Computed values

## AgCuZnSnTe4 (Ama2)
PET-OMAD-S (machine-learned potential) results
bulk modulus: 46 GPa

## LaCu2BiO2Te2 (Cm)
HSE06 results
computed band gap: 1.03 eV

## Sn$_3$S$_2$Se$_4$ (P3m1, trigonal)
PBEsol+D3(BJ) results
remark: doubtful: it includes the strain energy of another functional's geometry
energy relative to the P-3m1 order with 33% unlike pairs: -0.401 meV/atom

## nickel tungstate (P2/c, monoclinic)
WC results
largest spin moment on one atom: 1.563 μB
lab value: ordered moment 2.25 μB (single crystal, for Ni, single-crystal neutron diffraction)

## copper zinc oxide (CuZnO$_2$) (P3m1, trigonal), [1$\bar{1}$00] axis strained uniaxially by +2%
r2SCAN results
density of states within about 0.2 eV of the Fermi level: 0.693 states/eV per atom
mean Fermi velocity: 2.140 10⁵ m/s
energy relative to the unstrained cell: 1.385 meV/atom
uniaxial stress, positive in tension: 1.950 GPa

## Ni$_2$CuIn$_2$ intermetallic (P$\bar{3}$m1, trigonal), (0001)-plane biaxial strain: -3%
r2SCAN results
lattice constant a: 4.025 Å
lattice constant c: 5.469 Å
density: 8.887 g/cm³
mean distance to the nearest neighbour: 2.494 Å
shortest distance from Cu to its first shell of neighbours: 2.438 Å
longest distance from Cu to its first shell of neighbours: 2.438 Å

## FeRhPtNi intermetallic (Pmmm, orthorhombic)
SevenNet-0 (machine-learned potential) results
formation energy: -0.12 eV per atom

## Li5HF4 (R-3m), +4.5% biaxial strain in the (0001) plane
HSE06 results
strain normal to the (0001) plane: -1.447 %

## C$_{10}$H$_{10}$Cl$_6$IN$_2$P (C2/m, monoclinic)
r²SCAN+D3(BJ) results
remark: without LO-TO splitting
highest zone-center phonon: 3217 cm⁻¹

## MnPd$_4$CuGa$_2$ intermetallic (P4/mmm, tetragonal), at 6 gigapascals
PET-OMat-S (machine-learned potential) results
volume: 13.9 Å³ per atom

## InAl7As7P (Cm), +1.5% biaxial strain in the (100) plane
PBEsol results
computed band gap: 1.26 eV

## Rb2PbHfSe4 (P1)
r2SCAN results
remark: doubtful
hole mass (harmonic mean over directions): 0.820 m_e

## RbCuCaS2 (Cmme)
PBEsol results
volume: 28.0 Å³ per atom

## Ag2ZrCl6 (R-3)
rev-vdW-DF2 results
elastic constant C33: 33.81 GPa
elastic constant C44: 7.18 GPa
Poisson's ratio (Hill average): 0.363
longitudinal speed of sound in a polycrystal: 2.841 km/s
transverse speed of sound in a polycrystal: 1.319 km/s
elastic Debye temperature: 152.9 K

## Sn6Ge5C (P3m1)
PET-MAD-S 1.6 (machine-learned potential) results
remark: without LO-TO splitting
highest zone-center phonon: 545 cm⁻¹

## Ac2HfN2S2 (I4/mmm), +3% uniaxial strain along [001]
HSE06 results
volume: 20.4 Å³ per atom

## Ca$_5$PdCu$_4$ intermetallic (P4/mmm, tetragonal)
PBEsol results
remark: without LO-TO splitting
highest zone-center phonon: 223 cm⁻¹

## strontium telluride (SrTe$_3$) (P$\bar{4}$2$_1$m, tetragonal)
PBEsol results
volume: 31.3 Å³ per atom

## CaIn2Te4 (I422)
r2SCAN results
electron effective mass: 0.23 electron masses

## hafnium chromium nitride (Hf$_5$CrN$_6$) (C2/m, monoclinic)
r²SCAN+rVV10 results
remark: not the ground state
magnetic moment: 0.22 μB per atom

## aluminum indium telluride (AlInTe$_3$) (R3m, rhombohedral)
r²SCAN+D3(BJ) results
formation energy: -0.42 eV per atom

## ScTaMn$_4$ intermetallic (P4/mmm, tetragonal)
PET-OMat-S (machine-learned potential) results
volume: 14.2 Å³ per atom

## SnBe$_3$S$_3$Se (Pmm2, orthorhombic)
PET-OMat-S (machine-learned potential) results
formation energy: -0.68 eV per atom

## Au$_5$Zn$_4$Pb intermetallic (P4/mmm, tetragonal)
vdW-DF-cx results
density of states within about 0.2 eV of the Fermi level: 0.268 states/eV per atom

## cesium gadolinium oxide (CsGdO$_2$) (P6$_3$/mmc, hexagonal), (0001)-plane biaxial strain: +4.5%
MACE-MPA-0+D3(BJ) (machine-learned potential) results
volume: 20.1 Å³ per atom

## Hf$_6$Zn$_4$InPb intermetallic (I4/mmm, tetragonal), (001)-plane biaxial strain: +3%
r2SCAN results
remark: doubtful
energy relative to the unstrained cell: 13.05 meV/atom

## BaP$_2$HfO$_6$ (R$\bar{3}$m, rhombohedral), lattice fixed to that of BaB$_2$HfO$_6$
HSE06 results
remark: doubtful: a control may not isolate what it is meant to, or may not be quite as described
computed smallest direct gap: 4.671 eV

## HfCuIr$_2$Co$_2$Al$_2$ (P$\bar{4}$m2, tetragonal)
MACE-MPA-0 (machine-learned potential) results
formation energy: -0.54 eV per atom

## Ca3La6BC2Sn3 (C2/m)
MS1 results
density of states within about 0.4 eV of the Fermi level: 0.436 states/eV per atom

## Ta$_8$Ru$_3$Zn intermetallic (P4/mmm, tetragonal), lattice fixed to that of Zr$_8$Ru$_3$Zn
optB86b-vdW results
density of states within about 0.4 eV of the Fermi level: 0.975 states/eV per atom

## Sr2Zn4GeSi3 (P-4m2), +2% biaxial strain in the (001) plane, other dimensions held
r2SCAN results
density of states within about 0.2 eV of the Fermi level: 0.211 states/eV per atom
energy relative to the unstrained cell: 7.470 meV/atom
mean in-plane stress, positive in tension: 2.946 GPa

## V2MnRu3 (P4/mmm)
PET-OMat-S (machine-learned potential) results
remark: not the ground state; without LO-TO splitting
highest zone-center phonon: 266 cm⁻¹